First-principles data

| Compound | Symmetry | Case | Theory | Result | observed |
|---|---|---|---|---|---|
| hexagonal PtO₂ | P6₃mc | 2D sheet, 4-layer | vdW-DF-cx | calculated direct gap E_g,dir 1.889 eV | - |
| tetragonal Cd₃SSe₂ | I4̄m2 | (100) surface plane, 6.5 Å thick layer | HSE06@PBE | ionisation energy 6.25 eV | - |
| orthorhombic HfW | Cmmm | - | PBE | density of states within about 0.2 eV of the Fermi energy 1.187 states/eV per atom; mean magnitude of the group velocity on the Fermi surface 4.982 10⁵ m/s | - |
| cubic EuB₆ | Pm3̄m | (110) surface plane, 8.8 Å thick layer | PET-OMat-S (machine-learned potential) | specific surface energy 2.65 J/m2 | - |
| rhombohedral In₂CuIrSn₂ | R3̄m | (112̄0) surface plane, 4.5 Å thick layer | LDA | specific surface energy 0.97 J/m2 | - |
| Sc4InGaAl2O12 | R3 | - | PBE | density 4.626 g/cc; mean nearest-neighbour distance 1.975 Å; cell length a 5.219 Å; lattice parameter c 27.86 Å; average distance from In to its 6 nearest neighbors 2.225 Å; average distance from Ga to its 6 nearest neighbors 2.063 Å | - |
| MoTe2 | - | sheet | LDA | ionisation energy 5.15 eV | - |
| cubic double perovskite Ba₂CaMoO₆ | - | - | r2SCAN | cell length a 8.403 Å; density 5.673 g/cc; mean nearest-neighbour distance 2.169 Å; average distance from Ba to its 12 nearest neighbors 2.976 Å | a = 8.38 Å (diffraction) |